- La₅Co₂B₆ (space group R-3m, no. 166): r²SCAN B quadrupolar coupling magnitude 0.510 MHz, frequency of the uppermost B NQR line 0.255 MHz
- Ba₄SrNb₃O₁₂ (space group Im-3m, no. 229): r²SCAN K 143 GPa
- Ca2ZnCrN4 (space group Pmn21): r²SCAN pressure derivative of the band gap 8.4 meV/GPa, calculated dE_g/d ln V -0.99 eV, calculated direct-gap volume deformation potential aV -1.14 eV, K 119 GPa
- Mg₃Ir (space group Pnma, no. 62): r²SCAN unscreened intraband plasma energy 4.15 eV, minimum unscreened ħω_p over polarizations 3.99 eV, first (lowest) plasmon energy 13.18 eV, localized surface plasmon resonance quality factor −ε1/ε2 at 633 nm 0.28, percentage of solar radiation absorbed by an opaque slab 37 %, fraction of daylight transmitted by a 10-nm-thick film 25 %
- CuCrS₂ (space group R3m, no. 160): HSE calculated smallest direct band-gap energy Eg,dir 2.21 eV; vs experiment: CuCrS2 (R3m): smallest direct gap 1.21 eV (nanostructure, UV-vis-NIR absorption)
- L1₁-ordered PtCu: r²SCAN N_5d(EF) of Pt in states/(eV·Pt atom) 0.49, N_3d(EF) of Cu in states/(eV·Cu atom) 0.11
- Sc₂Ni₂Al (space group Immm, no. 71): r²SCAN wavelength of the dip in reflectivity 550 nm, reflectance at the dip 47 %
- Ba₃MgPt₂O₉ (space group P6₃/mmc, no. 194): r²SCAN Pt magnetic moment 0.29 μB
- Cu2RhGe (space group Fmmm): r²SCAN volume 13 Å³/atom
- Mg₂Ag₄ZnGa₂ (space group C2/m, no. 12): r²SCAN volume 17 Å³/atom
- Ag6Se2S (space group C2/c): r²SCAN formation energy relative to the convex hull 50 meV/atom, cohesive energy per atom 2.88 eV atom⁻¹, D_calc 6.45 g cm⁻³
- NbW (space group P4/nmm, no. 129): r²SCAN ε2^inter(0.5 eV) 69, ε2^inter(0.75 eV) 40, ε2^inter(1 eV) 25, ε2^inter(1.25 eV) 22, ε2^inter(1.5 eV) 25, ε2^inter(2 eV) 23
- MgScVO4 (space group C2/m): r2SCAN+U Vzz(Mg) 0.20 ×10²¹ V/m², (Vxx − Vyy)/Vzz at the Mg site 0.20, Mg quadrupolar coupling magnitude 0.961 MHz, frequency of the uppermost Mg NQR line 0.286 MHz, Vzz(V) 7.03 ×10²¹ V/m², (Vxx − Vyy)/Vzz at the V site 0.99
- RbSb(SO₄)F₂ (space group Pna2₁, no. 33): r²SCAN B/G 2.74, P-wave velocity VP 3.27 km/s, shear wave velocity 1.62 km/s, vm 1.82 km/s, characteristic Debye temperature Θ 214 K, κph,min 0.57 W/m-K
- ludlamite (Fe₃(PO₄)₂·4H₂O): r2SCAN+U ΔHf -1.7 eV atom⁻¹
- ScTiZnAl (space group I-4m2, no. 119): r²SCAN distance between the nearest scandium and aluminum atoms 2.88 angstrom, distance between the nearest scandium and zinc atoms 2.88 angstrom, distance between the nearest titanium and zinc atoms 2.88 angstrom
- Sr₃La₂Pt₄Zn₂ (space group P-3m1, no. 164): r2SCAN+rVV10 reflectance at a wavelength of 450 nm 38 %, reflectance at a wavelength of 550 nm 53 %, reflectance at a wavelength of 633 nm 55 %, reflectance at a wavelength of 650 nm 55 %
- NbMnCo₄ (space group F-43m, no. 216): r²SCAN ε2^inter(3 eV) 22, ε2^inter(5 eV) 9.2
- Sc₂Te₂S₂O₁₃ (space group P-1, no. 2): r2SCAN shifted to the HSE06 gap direct absorption edge (α = 1 μm⁻¹) 5.29 eV, calculated absorption edge offset above Eg 0.11 eV, direct absorption edge (α = 10 μm⁻¹) 5.61 eV, coefficient of direct absorption for 589 nm light 0.00 per μm, ideal solar cell efficiency for a 0.5 μm thick absorber with direct absorption only 0.0 %
- SnVSbO₆ (space group P4₂nm, no. 102): r2SCAN+U elastic stiffness constant C11 276 GPa, elastic stiffness constant C12 183 GPa, elastic stiffness constant C13 151 GPa, elastic stiffness constant C33 444 GPa, elastic stiffness constant C44 89.3 GPa, elastic stiffness constant C66 214 GPa
- Sr3Ca4 (space group Immm): r²SCAN D_calc 2.06 g cm⁻³
- La₂AgSbS₅ (space group Cmc2₁, no. 36): r²SCAN ⟨q_Bader⟩(Ag) 0.39 e, ⟨q_Bader⟩(La) 1.94 e, ⟨q_Bader⟩(Sb) 1.21 e, ⟨q_Bader⟩(S) -1.10 e
- RbFe(SO₄)₂ (space group C2/m, no. 12): r2SCAN+U number of electrons in occupied 2p states per O atom 4.9, band center ε_2p − E_VBM of occupied O states -2.89 eV
- LaPd₄Ga₆ (space group P-6m2, no. 187): r²SCAN CIELAB lightness L* 83, a* (CIELAB colour) 2, CIELAB yellow-blue coordinate b* 11, CIELAB chroma C* 11